| Crystal | Symmetry | System | Theory | Result | lab value |
|---|---|---|---|---|---|
| stillwellite-type BaBPO₅ | - | - | an optimally tuned hybrid (PBE-based) | tuned share of exact exchange at short range 36.1 %; spread of the Wannier function that it's tuned on 1.86 Å² | - |
| KPO₃ | Cmc2₁, #36 | - | GGA-PBE | density 2.28 g/cm³; energy above competing phases 14 meV/atom; cohesive energy 4.99 eV/atom | KPO3 (phase not stated): density 2.392 g/cm³ |
| β-Cu₂HgI₄ | - | - | HSE | calculated least direct gap 1.78 eV; calculated band gap with spin-orbit coupling 1.53 eV | Cu2HgI4 (I-42m): band gap 1.96 eV (film, optical measurement) |
| Na₃PSe₄ | P4̄2₁c, #114 | - | r²SCAN | density 3.52 g/cm³; energy above competing phases -23 meV/atom; cohesive energy 3.00 eV/atom | - |
| Sc₃Ni₂CuAl₃ | P6̄, #174 | - | r²SCAN | shear modulus 41 GPa | - |
| MnRhIrGe | P4/nmm, #129 | - | r²SCAN | density 12.64 g/cm³; energy above competing phases 59 meV/atom; cohesive energy 5.37 eV/atom; states at Fermi level 0.25 per eV per atom | - |
| AlAsO₄ | P2₁/c, #14 | - | GGA-PBE | volume 9.3 Å³/atom | AlAsO4 (P3121): volume 13.63 Å³/atom (293 K, diffraction) |
| Tl₂CrO₄ | Fddd, #70 | - | GGA-PBE | magnetic moment 0.00 μB/atom | - |
| Mn₂Fe₂N | P4/mmm, #123 | - | r²SCAN | density 6.67 g/cm³; energy above competing phases 106 meV/atom; cohesive energy 4.31 eV/atom; states at Fermi level 0.41 per eV per atom | - |
| 8H-SiC | - | - | GGA-PBE | formation energy -0.20 eV/atom | SiC (cubic, beta, F-43m): formation enthalpy -65.3 kJ/mol (298.15 K) |
| WOsB | Ima2, #46 | - | r²SCAN | bulk modulus 377 GPa | - |
| YFeSi | P4/nmm, #129 | without spin polarization | r2SCAN+rVV10 | density 5.50 g/cm³; cohesive energy 5.20 eV/atom; states at Fermi level 0.771 per eV per atom | - |